rock-salt GeTe (Fm-3m): theory against experiment

Volume. Calculations give 26.19 Å³/atom with PBEsol, 24.96 Å³/atom with LDA, 26.41 Å³/atom with r²SCAN, 27.12 Å³/atom with MACE-MPA-0 (machine-learned potential) and 27 Å³/atom with PW91. Experiment gives 27.27 Å³/atom (diffraction), 27.16 Å³/atom (diffraction) and 26.81 Å³/atom (diffraction).

Lattice constant a. Calculations give 5.845 Å with LDA. In the lab it is 6 Å (cubic rock-salt), 6.01 Å (β, rock-salt, high-temperature phase, stable above 630-700 K) and 5.996 Å (rock salt).

Density. Calculations give 6.586 g/cm³ with LDA. Experiment gives 5.97 g/cm³ (NaCl type, solid at the melting point).